We ran TASK on MgSc2SiO6 (No. 148) and found that its calculated Eg (direct) is 5.877 eV.

When C6H6O7 (No. 19) (at 2 gigapascals) is calculated with DD-r²SCANH, the calculated Eg (direct) is 8.725 eV.

When Sn2HfGeO6 (R3) (on the lattice of Sn2HfSiO6) is calculated with TM, the calculated Eg (direct) is 2.753 eV.

When MgZn4O5 (No. 71) ((001) in-plane biaxial strain of +2%) is calculated with DFT (LDA), the calculated Eg (direct) is 1.197 eV. Experiment gives Zn0.8Mg0.2O (alloy, Fm-3m) a smallest direct gap of 4.73 eV (film, abstract says band gap).

When HgAlBSnO6 (No. 146) is calculated with hybrid DFT (HSE06), the calculated Eg (direct) is 3.031 eV.

When CaLiSeF (No. 129) (lattice parameters set to SrLiSeF values) is calculated with hybrid DFT (HSE06), the calculated Eg (direct) is 3.836 eV.

We ran MS-PBEl on platinum(II) sulfide (No. 84) (+2.25% shear deformation between [100] and [001]) and found that its calculated Eg (direct) is 0.386 eV. Experiment gives unstrained PtS (P42/mmc) an optical gap of 1.4 eV (at an unstated temperature, by diffuse reflectance).

When Na2YBiO4 (No. 10) is calculated with DD-PBE0, the calculated Eg (direct) is 3.920 eV.

We ran evGW@r²SCAN on CsAuHgSe2 (No. 67) and found that its calculated Eg (direct) is 2.909 eV.

When sodium trichloride (No. 166) is calculated with TASK, the calculated Eg (direct) is 3.264 eV.

We ran PBE0 on K2Cu2STe (Amm2) and found that its calculated Eg (direct) is 3.243 eV.

We ran GW (G0W0 from r²SCAN) on gallium dibromide (No. 12) and found that its calculated Eg (direct) is 4.593 eV and its median energy of optical transitions is 9.155 eV.

When Al2NP (No. 8) is calculated with DFT (r2SCAN), the calculated Eg (direct) is 1.122 eV.

We ran DFT-PBEsol on HfGe2SiO8 (No. 59) and found that its calculated Eg (direct) is 1.836 eV.

We ran hybrid DFT (HSE06) on Li2ZnGeS4 (No. 31) and found that its calculated Eg (direct) is 3.503 eV and its harmonic average of the effective mass of holes over crystal directions is 0.817 m_0. Experiment gives Li2ZnGeS4 (β, monoclinic, Pc) a band gap of 3.49 eV.

We ran hybrid DFT (HSE06) on K2TeAt6 (No. 87) and found that its calculated Eg (direct) is 1.969 eV and its harmonic average of the effective mass of holes over crystal directions is 0.644 m_0.

We ran hybrid DFT (HSE06) on KO2Cl (No. 63) and found that its calculated Eg (direct) is 4.843 eV.

We ran HSE06+D3 on C14H18Cu2Cl4N2 (No. 12) (lattice parameters set to C14H18Au2Cl4N2 values) and found that its calculated Eg (direct) is 1.501 eV.

When Hf4Se5S3 (No. 6) (Pm-type order, 54% pairs of dissimilar atoms) is calculated with DFT (LDA), the calculated Eg (direct) is 0.603 eV.

We ran mBEEF on CuNbO3 (No. 14) and found that its calculated Eg (direct) is 0.946 eV. As measured, CuNbO3 (C2/m) has a smallest direct gap of 2.09 eV (powder, diffuse reflectance).

When B7NP6 (No. 119) is calculated with HSEsol, the calculated Eg (direct) is 1.269 eV.

We ran evGW0@r²SCAN on Ca5Bi2O2 (No. 123) ((001) in-plane biaxial strain of +2.4%) and found that its calculated Eg (direct) is 2.365 eV and its median energy of optical transitions is 5.308 eV.

When magnesium silicon nitride (No. 8) (lattice parameters set to MgGeN2 values) is calculated with hybrid DFT (HSE06), the calculated Eg (direct) is 3.462 eV. As measured, MgSiN2 (Pna21) has a smallest direct gap of 6.35 eV (film, optical transmittance).

We ran hybrid DFT (HSE06) on cinnabar CdTe (P3121) (+1.5% shear strain between [11-20] and [1-100]) and found that its calculated Eg (direct) is 1.106 eV. Experiment gives unstrained CdTe (F-43m) a band gap of 1.45 eV (298 K).

When La2YScO6 (No. 187) (-2% uniaxial strain parallel to [0001]) is calculated with hybrid DFT (HSE06), the calculated Eg (direct) is 3.036 eV, the E_strain is 8.404 meV per atom and the uniaxial tensile stress (negative in compression) is -6.770 GPa.

We ran r²SCAN0 on In2GaN3 (No. 156) and found that its calculated Eg (direct) is 1.988 eV.

When SrCu2GeSe4 (No. 121) is calculated with DFT (r2SCAN), the calculated Eg (direct) is 0.581 eV.

We ran GW (G0W0 from r²SCAN) on SnTeS4 (No. 10) (+1.5% shear deformation between [100] and [010]) and found that its calculated Eg (direct) is 1.810 eV.

We ran hybrid DFT (HSE06) on SnPtS2Te2 (No. 44) (-1% uniaxial strain parallel to [010]) (remark: doubtful) and found that its calculated Eg (direct) is 0.285 eV.

When MgGeZnSe3 (No. 156) (at 1.5 gigapascals) is calculated with hybrid DFT (HSE06), the calculated Eg (direct) is 1.565 eV.

When SrO (P63/mmc) is calculated with MS0, the calculated Eg (direct) is 3.703 eV. Measurements on SrO (NaCl type, Fm-3m) find a smallest direct gap of 5.79 eV (single crystal, 2 K, direct gap at X point).

When CH4N2Se (No. 18) (at 1 gigapascals) is calculated with HSE06+D3, the calculated Eg (direct) is 4.118 eV.